Simulation summary

Crystal, Method, Energy of formation [eV per atom], measured
AlB2-type magnesium diboride, MACE-MPA-0 (machine-learned potential), -0.14, formation enthalpy -55.66 kJ/mol (calorimetry)